Rb$_2$Sb$_2$OSe$_3$ (P1, No. 1)
functional: DFT (PBEsol)
volume: 32.8 Å³/atom

B$_6$P$_3$AsSb$_2$ (P3m1, No. 156)
functional: DFT (PBEsol)
shear modulus (Hill average): 116.3 GPa
Young's modulus (Hill average): 271.7 GPa
elastic constant C11: 297.5 GPa
elastic constant C12: 59.90 GPa
elastic constant C13: 43.50 GPa
elastic constant C33: 338.7 GPa

CuGe2As3 (Cc), at 1.5 GPa
functional: hybrid DFT (HSE06)
calculated smallest direct gap: 0.243 eV

Y3AlO6 (R3), at 12 GPa
functional: DFT (PBEsol)
volume: 11.6 Å³/atom

LiCu$_2$F$_4$ (Fd$\bar{3}$m, No. 227), in the unit cell of LiAg$_2$F$_4$
functional: WC
net magnetic moment: 0.14 μB/atom

Pb5Se2Te3 (Immm)
functional: DFT (r2SCAN)
volume: 32.7 Å³/atom

Pd$_5$Cu$_3$ (C2/m, No. 12)
functional: DFT (r2SCAN)
volume: 13.9 Å³/atom

8H-SiC, sheared by +5.4% between the [11$\bar{2}$0] and [1$\bar{1}$00] axes
functional: TM
onset of strong absorption (10 per μm): 4.502 eV
reflectance at 589 nm: 22.65 %
refractive index at 589 nm: 2.816
extinction coefficient at 589 nm: 0.000
refractive index at 193 nm: 3.873
extinction coefficient at 193 nm: 1.974
measured: unstrained SiC (6H, P63mc): refractive index = 2.6894 (at 498 nm)

Cu$_4$O$_3$ (I4$_1$/amd, No. 141)
functional: DFT (PBEsol)
remark: doubtful
volume: 11.7 Å³/atom
measured: volume = 12.09 Å³/atom (diffraction)

Zn$_3$Al$_2$S$_5$Se (R3, No. 146)
functional: r2SCAN+rVV10
remark: doubtful: it includes the strain energy of another functional's geometry
formation energy: -1.10 eV/atom

InPSTe$_2$ (Imm2, No. 44), under an applied pressure of 2 GPa
functional: DFT (r2SCAN)
lattice constant a: 3.906 Å
lattice constant b: 5.739 Å
lattice constant c: 22.67 Å
density: 5.661 g/cm³
mean distance to the nearest neighbour: 2.694 Å
shortest distance from S to its first shell of neighbours: 2.632 Å

V$_2$B (I4/mcm, No. 140)
functional: DFT-LDA
density of states within about 0.2 eV of the Fermi level: 0.607 states/eV per atom